Computed values

HfTi2SiO8 in C2/m, +2% biaxial strain in the (001) plane, other dimensions held
functional: MACE-MPA-0 (machine-learned potential)
elastic strain energy: 13.25 meV atom⁻¹
average of the two in-plane principal stresses (tension taken as positive): 9.854 GPa

LuGe2 in Cmmm, +2% biaxial strain in the (100) plane
functional: rev-vdW-DF2
remark: doubtful: the cell isn't fully relaxed
volume: 20.8 Å³ per atom

Ba2WReO6 in Fm-3m
functional: PBE
electronic density of states near the Fermi level (within about 0.2 eV): 0.339 states/eV per atom

Pt₃Zn₃Sn₂ in Pm, under uniaxial strain of +0.8% in the [010] direction
functional: SevenNet-0 (machine-learned potential)
volume: 19.0 Å³ per atom

Hf₄SeS₇, free-standing 2D crystal
functional: rVV10
ionisation energy: 6.37 eV

cubic PbTiO₃, starting symmetry: Pmmm
functional: WC
remark: doubtful: it includes the strain energy of another functional's geometry
energy per atom referenced to the P4mm structure: 12.23 meV atom⁻¹

SrC2N2Te2 in C2/c
functional: PBEsol
formation energy per atom: -0.11 eV/atom

Ga₃Sn in Cm
functional: r²SCAN
formation energy per atom: 0.07 eV/atom

PbCdSeTe in R3m, biaxially strained by -1% in the (0001) plane
functional: PBE
ε_⊥ (normal to the (0001) plane): 1.079 %

ZrSnS₄ in P4̄m2
functional: LAK
remark: doubtful: so small a gap may close between the k-points
theoretical VBM–CBM gap: 0.03 eV

NbReS₂Te₂ in Pmn2₁, biaxially strained by -1.2% in the (001) plane
functional: LDA
theoretical VBM–CBM gap: 0.00 eV

Sr₂ScNbO₆ in I4/m
functional: revTPSS
remark: doubtful
effective mass of electrons: 0.81 mₑ

PtSi in Pm3̄m, at the lattice parameters of CoSi
functional: MACE-MPA-0 (machine-learned potential)
stiffness matrix element C11: 631.2 GPa
stiffness matrix element C12: 640.3 GPa
stiffness matrix element C44: 189.9 GPa

HfSnO₄ in P4̄m2
functional: PBEsol
remark: doubtful
lowest zone-centre optic mode frequency (negative when imaginary): 37.42 cm-1

GaAlN₂ in P3m1, ordering with P3m1 symmetry, 17% of pairs unlike
functional: HSE06
remark: doubtful: it includes the strain energy of another functional's geometry
ΔE relative to the P3m1 ordered structure (33% unlike pairs): -0.743 meV atom⁻¹

Al6AsP2Sb3 in Cm
functional: PBE
lattice constant a: 7.219 Å
cell parameter along the b axis: 12.51 Å
lattice parameter c: 7.247 Å
density: 3.573 g/cm³
average nearest-neighbor distance ⟨d_NN⟩: 2.483 Å
conventional unit-cell parameter β: 109.4 °

YVO₃ in Imma, under uniaxial strain of +1% in the [010] direction
functional: CHGNet 0.3.0 (machine-learned potential)
volume: 11.9 Å³ per atom
observed: unstrained YVO3 (Pnma): volume = 11.14 Å³/atom (diffraction)

layered perovskite K₂NiF₄, biaxially strained by -1.2% in the (001) plane
functional: PBEsol
volume: 14.6 Å³ per atom
observed: unstrained K2NiF4 (I4/mmm): volume = 14.99 Å³/atom (diffraction)

InGaSe2 in R3m
functional: WC
theoretical E_g (direct): 0.240 eV

CoNiTi₂O₆ in R3, under +2.25% shear between [11̄00] and [112̄0]
functional: MACE-MPA-0 (machine-learned potential)
elastic strain energy: 1.278 meV atom⁻¹
shear stress: 1.731 GPa

GeSi₇ in P4̄m2, biaxially strained by -2% in the (001) plane
functional: Tersoff (force field)
elastic strain energy: 7.370 meV atom⁻¹
average of the two in-plane principal stresses (tension taken as positive): -2.934 GPa

fluorite TiO₂
functional: PBE
formation energy per atom: -2.77 eV/atom
observed: TiO2 (phase not stated): formation enthalpy = -218 kcal/mol (298 K)

Fe2IrPd in P4/mmm, -0.8% biaxial strain in the (001) plane
functional: PET-OMat-S (machine-learned potential)
volume: 13.4 Å³ per atom

Se in R3̄m, pressure: 1 GPa
functional: PBE+D3(BJ)
remark: doubtful
enthalpy with the P3221 phase taken as zero: 89.55 meV atom⁻¹